| compound | space group | theory | remark | result | experiment |
|---|---|---|---|---|---|
| TaAlMg₂N₄ | Pc | HSE06 hybrid DFT | - | theoretical least direct gap 5.15 eV; theoretical band gap with spin-orbit coupling 4.67 eV | - |
| Se6O11F2 | C2 | HSE06 hybrid DFT | - | theoretical least direct gap 5.32 eV; theoretical band gap with spin-orbit coupling 5.16 eV | - |
| tellurium dioxide | P2₁/c | HSE06+D3 | - | theoretical least direct gap 3.41 eV; density 5.86 g/cm³; energy above competing phases 8 meV/atom | TeO2 (alpha-TeO2 (paratellurite), P41212): smallest direct gap = 3.79 eV (powder, diffuse reflectance spectroscopy); TeO2 (tetragonal, P41212): density = 5.99 g/cm³ (298 K, X-ray density) |
| HoBO₃ | R-3c | HSE06 hybrid DFT | 4f levels left out | theoretical least direct gap 7.21 eV | - |
| AgMg2ScSe4 | Cmmm | HSE06 hybrid DFT | - | theoretical least direct gap 2.43 eV; theoretical band gap with spin-orbit coupling 1.86 eV | - |
| zinc tin phosphide | Pmc2₁ | HSE06 hybrid DFT | - | theoretical least direct gap 1.42 eV | ZnSnP2 (I-42d): band gap = 1.66 eV (298 K, direct) |
| Cu₄K₂Si₃Te₉ | Im-3 | HSE06 hybrid DFT | - | theoretical least direct gap 0.67 eV | - |
| ZrSnO4 | P2/c | HSE06 hybrid DFT | - | theoretical least direct gap 5.42 eV | - |
| Be2SeS | R3m | HSE06 hybrid DFT | - | theoretical least direct gap 4.75 eV; density 3.42 g/cm³ | - |
| Ca2Al3O6 | I-43m | HSE06 hybrid DFT | - | theoretical least direct gap 2.00 eV; density 2.35 g/cm³; energy above competing phases 33 meV/atom | - |
| BiHgSrNa | F-43m | HSE06 hybrid DFT | - | theoretical least direct gap 0.61 eV | - |
| TaCu₂AgTe₄ | P-42m | r2SCAN+rVV10 | - | theoretical least direct gap 1.77 eV | - |
| CdBrCl | R3m | HSE06+D3 | - | theoretical least direct gap 4.30 eV; density 4.77 g/cm³; energy above competing phases 6 meV/atom | - |
| Ag3TaSe4 | P-43m | r2SCANh | - | theoretical least direct gap 2.92 eV; density 5.59 g/cm³; energy above competing phases -48 meV/atom | - |
| PbGeTeSe | R3m | HSE06 hybrid DFT | - | theoretical least direct gap 1.02 eV | - |
| zinc germanium nitride | P-4m2 | HSE06 hybrid DFT | - | theoretical least direct gap 2.50 eV; theoretical band gap with spin-orbit coupling 2.50 eV | ZnGeN2 (Pna21): band gap = 3.4 eV (vapor-liquid-solid grown, photoluminescence), band gap = 3.2 eV |